ordered In0.5Al0.5N [#31] by PBE → mean atomic volume 13.1 Å3/atom
ordered SiSe0.5S1.5 [#8] by LDA → hole effective mass (harmonic mean over directions) 1.512 m0, highest Γ-point phonon frequency of the simulation cell 602.0 cm^-1
CdS [P63/mmc] by LDA → calculated direct band gap 0.406 eV [measured: CdS (P63mc): band gap 2.42 eV]
Cu2WS2Se2 [#42], sheet, 2-layer by LDA (remark: doubtful) → electron affinity (EA) 4.61 eV
BiSbSTe2 [#160] by MACE-MPA-0+D3(BJ) (machine-learned potential) (remark: without LO-TO splitting) → maximum zone-center phonon frequency (no LO-TO splitting) 221 cm^-1
Pb3S2Se [#139], bismuth substituting for selenium (BiSe), 1/5 substitution by PBEsol → calculated ε(lowest unoccupied) − ε(highest occupied) 0.000 eV
M'-YTaO4 by PBE → mean atomic volume 12.6 Å3/atom [measured: volume 12.25 Å³/atom (diffraction)]
θ-TaN, neutral nitrogen vacancy defect (VN), N-rich limit, 36-atom supercell by PBEsol → E_f 5.22 eV